- In3GaP3As (Cm): r²SCAN cell length a 15.29 Å, b-axis length 4.126 Å, unit cell dimension c 7.148 Å
- KScBr4 (Cmmm): GGA-PBEsol formation energy -1.96 eV/atom
- Ti2NbTa2C5 (R3m), P substituting for C (site 3 of 5), 5% P: r²SCAN electronic density of states near the Fermi level (within about 0.4 eV) 0.296 states/eV per atom
- elpasolite ScNaCs2F6 (Fm-3m, cubic): HSE calculated bandgap 9.55 eV
- Ge2STe (Pm, monoclinic): WC calculated highest occupied to lowest unoccupied eigenvalue gap 0.196 eV
- NbWS4 (Pm), sheet, 2 layers: rev-vdW-DF2 electron work function 6.07 eV
- C15 V2Zr: LDA electronic density of states near the Fermi level (within about 0.4 eV) 1.670 states/eV per atom
- CuSc (Cmcm), (010) surface, 4.9 Å film: GGA-PBEsol average nearest-neighbour interatomic distance 2.630 Å, slab thickness between the outermost nuclei 2.610 Å, closest atom–atom distance 2.630 Å
- MgGeO3 (C2/m, monoclinic): HSE06@PBE calculated smallest direct gap 3.977 eV; vs expt.: MgGeO3 (Pbca): optical gap 5.68 eV (polycrystal, 295 K, diffuse reflectance)
- HfTaSi2 (R-3m): PET-OMat-S (machine-learned potential) average volume per atom 18.0 Å3/atom
- SnAlScPbO6 (R3, rhombohedral): GGA-PBEsol formation energy -2.33 eV/atom
- Sn2SiGe (Imm2, orthorhombic): GFN1-xTB (tight binding) aggregate compressional wave velocity VP 4.319 km s⁻¹, polycrystalline shear wave velocity 2.078 km s⁻¹, ΘD (elastic) 229.6 K